DFT results

orthorhombic Au2P2Si (space group No. 63) was studied in DFT (PBEsol), where its calculated energy gap equals 0.0 eV.
cubic BiEu2Hg (space group No. 225) was studied in DFT (PBE), where its calculated energy gap equals 0.0 eV.
ZrNb2N3 (space group Immm) (+1% biaxial strain in the (001) plane) was studied in DFT (PBEsol), where its calculated energy gap equals 0.0 eV.
Within GW (G0W0@PBE), gamma-MgH2 (space group Pbcn) (started as Pbcn) is found to have a calculated energy gap of 5.7 eV.
trigonal GaInN4Sc2 (space group No. 156) (P3m1 atomic arrangement with 40% mixed pairs) was studied in PBE0, where its calculated energy gap equals 3.0 eV.
trigonal CdHg2STe2 (space group No. 156) was studied in DFT-LDA, where its calculated energy gap equals 0.0 eV.
Within RPBE, cubic CdO8Sc4Zn (space group No. 216) is found to have a calculated energy gap of 3.0 eV.
Within r2SCAN meta-GGA, monoclinic Mg2MnSe3 (space group No. 12) is found to have a calculated energy gap of 1.7 eV.
orthorhombic BaO6SrTiZr (space group No. 25) (ε_[001] = -1.6%, uniaxial) was studied in DFT (PBEsol), where its calculated energy gap equals 2.3 eV.
orthorhombic GeO6Si2 (space group No. 21) (uniaxially strained by +3% along [010], zero transverse strain) was studied in DFT (PBE), where its calculated energy gap equals 4.1 eV.
tetragonal Hf3O8Zr (space group No. 115) ((001) in-plane biaxial strain of +2.4%) was studied in RPBE, where its calculated energy gap equals 3.9 eV.
niningerite (magnesium sulfide) ((001) in-plane biaxial strain of -1%) was studied in GW (G0W0@PBEsol), where its calculated energy gap equals 4.2 eV.
Within HSE06@PBE, orthorhombic Pb2SSe (space group No. 25) is found to have a calculated energy gap of 0.9 eV. In the lab, PbS0.5Se0.5 (alloy, Fm-3m) shows a band gap of 0.33 eV (300 K).
Within DFT (PBE), monoclinic Ag3Ni3Sn2 (space group No. 6) ((001) in-plane biaxial strain of +2.4%) is found to have a calculated energy gap of 0.0 eV.
Within HSE06@PBE, MgCd5Te6 (space group P3m1) is found to have a calculated energy gap of 1.7 eV.
Within LDA (VWN), hexagonal SSeV (space group No. 187) ((0001) in-plane biaxial strain of +2%) is found to have a calculated energy gap of 0.0 eV.
Within r2SCAN meta-GGA, cubic CrNbO6PbSr (space group No. 216) ((001) in-plane biaxial strain of -2.25%) is found to have a calculated energy gap of 1.4 eV.
Within HSE06 hybrid DFT, orthorhombic HfS8Sn3 (space group No. 65) (1.5 GPa) is found to have a calculated energy gap of 0.0 eV.
SnCu3Hf4O12 (space group Im-3) was studied in DFT (PBEsol), where its calculated energy gap equals 0.2 eV.
CrVAs2Cl2 (space group P-6m2) (-1% uniaxial strain along [11-20]) was studied in DFT-LDA (remark: doubtful), where its calculated energy gap equals 0.0 eV.
cubic thorium monocarbide (ThC) (space group No. 225) (fixed ThN cell) was studied in r2SCAN meta-GGA, where its calculated energy gap equals 0.0 eV. Experiment gives unstrained ThC (Fm-3m) a band gap of 0 eV (a metal, no gap).
Within DFT (PBE), InAlO3 (space group R3m) (on the lattice of GaAlO3) is found to have a calculated energy gap of 3.2 eV.
monoclinic GeSnTe2 (space group No. 8) was studied in GW (G0W0@PBE) (remark: doubtful: the step to a band edge, which was taken from another method's bands, may not hold here), where its calculated energy gap equals 0.3 eV.
monoclinic Se8Ti5Tl (space group No. 12) (2 GPa) was studied in DFT (PBE), where its calculated energy gap equals 0.0 eV.
cubic GaIn3P4 (space group No. 215) was studied in HSE06 hybrid DFT, where its calculated energy gap equals 1.5 eV. Measurements on In0.75Ga0.25P (P63mc) find a band gap of 1.6 eV (nanostructure, 10 K, photoluminescence assigned to band-to-band emission).
trigonal Ge3Sn (space group No. 164) ((0001) in-plane biaxial strain of +4.5%) was studied in HSE06 hybrid DFT, where its calculated energy gap equals 0.0 eV.
SrHfSb2Se2 (space group P4mm) (on the lattice of SrHfSb2Te2) was studied in DFT (PBE), where its calculated energy gap equals 0.0 eV.
Within PBE0@PBE, a 2D sheet of bismuth sulfide (Bi2S3) (-2% equibiaxial in-plane strain) is found to have a calculated energy gap of 2.5 eV.
orthorhombic GeSiTiV (space group No. 25) ((001) in-plane biaxial strain of +3.6%) was studied in DFT (PBE), where its calculated energy gap equals 0.0 eV.
Within DFT-LDA, WMoSe2Te2 (space group P-6m2) (-2% uniaxial strain along [11-20]) is found to have a calculated energy gap of 0.4 eV.
cubic PtSTe (space group No. 216) was studied in HSE06@PBE, where its calculated energy gap equals 1.0 eV.
Within r2SCAN meta-GGA, tetragonal O6RuSr2Zr (space group No. 87) ((001) in-plane biaxial strain of +3%) is found to have a calculated energy gap of 0.0 eV.